cubic Pb₂SnTiO₆ (Fm3̄m) | DFT-PBE | volume: 13.5 Å³ per atom
cubic NiCr₂O₄ (Fd3̄m), (001)-plane biaxial strain: +4.5% | DFT (r2SCAN) | volume: 10.4 Å³ per atom [measured: unstrained NiCr2O4 (Fd-3m): volume = 10.24 Å³/atom (302 K, diffraction)]
orthorhombic CuInAsCl (I2₁2₁2₁), (100)-plane biaxial strain: +1% | DFT-PBEsol | volume: 24.3 Å³ per atom
Zr3Fe4Sb2 (P-62m), at 3 GPa | DFT-PBEsol | volume: 16.0 Å³ per atom
trigonal PdRu₃Si₂ (P3̄m1), 3 GPa | DFT-PBE | volume: 13.3 Å³ per atom
tetragonal Ti₃Cu₂Al₂ (I4mm) | MACE-MPA-0 (machine-learned potential) | volume: 14.9 Å³ per atom
tetragonal As₂S₂Te (I4₁md) | PET-OMat-S (machine-learned potential) | volume: 32.7 Å³ per atom
Sr2BiNbO6 (I4/m), at 2.5 GPa | DFT-PBEsol | volume: 14.3 Å³ per atom
KScBiTaO6 (P4mm) | PET-OMat-S (machine-learned potential) | volume: 16.1 Å³ per atom
Bi4TeSe3 (R-3m), -1% biaxial strain in the (0001) plane | PET-MAD-S 1.6 (machine-learned potential) | volume: 29.6 Å³ per atom
fcc Pt | PET-OMAD-S (machine-learned potential) | volume: 15.0 Å³ per atom [measured: volume = 15.08 Å³/atom (diffraction)]
tetragonal Pt₂CuAl (P4/mmm), uniaxial strain ∥ [110]: +3% | DFT (LDA) | volume: 13.5 Å³ per atom
hexagonal ScInO₃ (P6₃/mmc) | DFT-PBEsol | volume: 12.8 Å³ per atom
tetragonal WAl₄ (I4/m), (100)-plane biaxial strain: -2.4% | DFT-PBE (remark: doubtful: the cells may differ in a second way, such as a distortion that only some of them made, so their differences needn't come from the stated change) | volume: 15.2 Å³ per atom
monoclinic LaCu₂InO₄ (C2/m), (001)-plane biaxial strain: -1% | SevenNet-0 (machine-learned potential) | volume: 16.2 Å³ per atom
GeSi5 (P3m1), -1% uniaxial strain along [0001] | GFN1-xTB (tight binding) | volume: 22.2 Å³ per atom